DFT results

[LDA] ordered Rb0.5K1.5NaSb in P3m1: electron effective mass = 0.12 m0
[PBEsol] BaAuZn2Sn in I4mm: single-crystal elastic constant C33 = 89.40 GPa, single-crystal elastic constant C44 = 26.12 GPa, Poisson's ratio ν_H in the Hill approximation = 0.324, longitudinal wave speed c_L in a polycrystal = 3.397 km/s, shear sound speed (polycrystalline) = 1.734 km/s, θ_D from elastic constants = 202.4 K
[PBEsol] NbIrSn in F-43m: electron effective mass = 0.22 m0
[PET-MAD-S 1.6 (machine-learned potential)] ordered ZnS0.2Te0.8 in I-4: atomic volume = 26.5 Å³/atom
[PBEsol] TaVSi4 in Cm, on the lattice of TaNbSi4: near-Fermi-level density of states (DOS, window half-width ≈ 0.2 eV) = 0.613 states/eV per atom, direction-averaged ω_p = 3.879 eV, ρ × λ (directional average) = 13.53 10⁻¹⁶ Ω m²
[r²SCAN] GaB4As3PSb in P1, -2.4% uniaxial strain parallel to [100]: distance from B to its farthest first-shell neighbor = 2.277 angstrom, average Poisson strain = 0.581 %
[HSE06] Hf6W3Pd2Au in Cmmm: near-Fermi-level density of states (DOS, window half-width ≈ 0.4 eV) = 0.589 states/eV per atom, maximum phonon frequency at Γ (simulation cell) = 172.6 1/cm, mixing energy relative to Hf2WPd and Hf2WAu in the P4/mmm structure = 6.136 meV/atom
[GFN1-xTB (tight binding)] ordered In0.5Ga0.5As0.75Sb0.25 in P3m1, at 1 GPa: lowest optical phonon frequency at Γ (imaginary shown as negative) = -25.46 1/cm
[HSE06] ordered In0.25Ga0.75N in Amm2, -1% isotropic strain within the (001) plane: theoretical bandgap energy = 1.97 eV [lab value: In0.25Ga0.75N (alloy, wurtzite, P63mc): band gap = 2.71 eV (film, spectroscopic ellipsometry)]
[r2SCAN+rVV10] LiGaTe2 in P3m1, using the LiAlTe2 cell parameters: near-Fermi-level density of states (DOS, window half-width ≈ 0.2 eV) = 0.133 states/eV per atom
[r2SCAN+SOC] GaGe5 in P-6m2: formation energy from the elements = 0.51 eV atom⁻¹
[AM05] Li3Ga in Fm-3m, at 3 GPa: near-Fermi-level density of states (DOS, window half-width ≈ 0.2 eV) = 0.373 states/eV per atom, Fermi-surface average of v_F = 8.439 10⁵ m/s